Within r2SCAN+U+rVV10, the aluminum molybdenum fluoride AlMoF6 [R-3] (remark: the magnetic order is undecided) is found to have a total magnetic moment per atom of 0.4 Bohr magnetons per atom.

the lithium indium gallium telluride Li4InGa3Te8 [P-4] was studied in r2SCAN+rVV10, where its modulus of elasticity in shear equals 13 GPa and its Young's modulus E equals 35 GPa.

Sr4Hf3Si(BO3)8 [R-3] was studied in r2SCAN, of the electrons alone, at long wavelengths, where its optical birefringence equals 0.119 and its index of refraction equals 1.758.

BiTeCl [P63mc] was studied in hybrid DFT (HSE06), where its calculated bandgap equals 1.8 eV. Measurements on it find a band gap of 0.7 eV (polar hexagonal layered, optical spectroscopy).

Within r2SCAN+rVV10, ordered GeAs0.5P0.5 [P63mc] is found to have a density of 4.50 g/cc, a cohesion energy of 3.70 eV per atom and a DOS(E_F) of 0.024 per eV per atom.

Within DFT (r2SCAN), intermetallic Fe3Co2Ir3 [P4/mmm] is found to have a noncollinear stabilization energy relative to the most stable collinear configuration of 0.0 meV per magnetic atom, an energy gain of noncollinear order at fixed geometry of 0.0 meV per magnetic atom, an E(lowest coplanar or collinear) − E(noncoplanar) of 0.0 meV per magnetic atom, an energy gain of the lowest magnetic state found (collinear or noncollinear) over the trial's own order of 0.0 meV per magnetic atom, a net magnetization per magnetic atom after relaxation of the spin directions of 2.64 μB and a net magnetization after relaxing the spin orientations of 1.52 T.

the platinum selenide Pt2Se3 [R-3m] was studied in rev-vdW-DF2, where its atomic volume equals 20 Å³ per atom.

Cu2HgGeTeS3 [Cm] was studied in the Bethe-Salpeter equation for an X-ray absorption spectrum (on r2SCAN's bands) (remark: at one of S's 2 sites), where its σ_abs at the first S K-edge XAS peak (BSE) equals 0.27 Mb.

Within PBEsol, with HSE06's band energies, the potassium rhodium telluride KRhTe2 [R-3m] (carriers: electrons) is found to have an electron mobility μ_e along the most favorable axis, from full electron–phonon matrix elements of 1100 cm²/(V s), an ab-plane electron mobility μ_e for tetragonal, trigonal or hexagonal symmetry of 1100 cm²/(V s), a mobility of electrons along the unique axis c of a uniaxial crystal of 310 cm²/(V s), a weighted mobility of electrons of 760 cm²/(V s), a τ_m (electrons) of 130 fs and a magnitude of the Seebeck coefficient at an electron concentration of 10¹⁸ cm⁻³ in that model of 420 uV/K.

Within r2SCAN+rVV10, Sr2RuC18H18Br6 [P-1] is found to have a modulus of elasticity in shear of 30 GPa and a Young's modulus E of 73 GPa.

LaBS3 [Pna21] was studied in DFT (r2SCAN), where its atomic volume equals 21 Å³ per atom.

Within DFT (r2SCAN), the (010) surface of Mg2GaAlO5 [Ima2] (remark: may be polar) is found to have a surface energy σ of 2.8 J m-2.

the RuTeSe (100) surface [P213] was studied in r2SCAN+rVV10, where its surface energy σ equals 1.2 J m-2.

Within r2SCAN+U, FeAu2AlO4 [C2/m] is found to have a density of 9.51 g/cc and a decomposition energy (negative if stable) of 29 meV/atom.

Cu3Ge18O32 [Cm] was studied in DFT (r2SCAN), where its total magnetic moment per atom equals 0.0 Bohr magnetons per atom.

Within hybrid DFT (HSE06), Li5Au3Ti4O12 [C2/m] is found to have a formation energy per atom of -2.3 eV per atom.

HfPo [P4/nmm] was studied in r2SCAN+D4, where its atomic volume equals 28 Å³ per atom. When HfPo (P63/mmc) is measured, the volume is 23.95 Å³/atom (diffraction).

AlAsO4 [P2/c] was studied in a learned potential, on a structure that the potential relaxed and DFT didn't, where its equilibrium volume V_0 from ML force field relaxation only (no DFT relaxation) equals 8.67 Å³ per atom, its energy of formation ΔE_f from a machine-learned interatomic potential at the geometry optimized with that potential rather than DFT equals -2.311 eV per atom and its ML-potential decomposition energy (negative if stable, structure relaxed by the potential and not by DFT) equals 28 meV/atom. When AlAsO4 (P3121) is measured, the volume is 13.63 Å³/atom (293 K, diffraction) and the formation enthalpy is -1431.1 kJ/mol (298.15 K).

Within DFT (r2SCAN), B2PN [I-42d] is found to have an atomic volume of 9 Å³ per atom.

Within DFT (r2SCAN), intermetallic Hf2Mn3Co [P4332] is found to have an orientationally averaged coefficient of linear thermal expansion α_L at 300 K from fully quasiharmonic r²SCAN calculations of 9.8 ppm/°C, a proportion of the positive part of the thermal expansion coefficient α at 300 K cancelled by phonons with Grüneisen parameter γ < 0, from the r2SCAN functional of 0.00 % and a r2SCAN-estimated thermal pressure coefficient αK_T at high temperature of 3.36 MPa/K.

Within DFT (r2SCAN), TiGeO4 [Cmmm] is found to have a high-frequency dielectric constant of 5.38, a frequency of the lowest Γ-point optical mode of 117 cm⁻¹, a frequency of the highest optical mode at the Γ point (LO–TO splitting included) of 826 cm⁻¹, a frequency of the softest polar mode of 117 cm⁻¹ and a static birefringence of 5.64.

the indium gallium phosphide InGa2P3 [Cmc21] was studied in r2SCAN+rVV10, where its total magnetic moment per atom equals 0.0 Bohr magnetons per atom.

the strontium cadmium silicide Sr4CdSi7 [R3] was studied in DFT (r2SCAN), where its atomic volume equals 24 Å³ per atom.

the potassium magnesium bismuth selenide KMg2BiSe [P2/m] was studied in hybrid DFT (HSE06), where its calculated smallest direct band-gap energy E_g,dir equals 1.24 eV.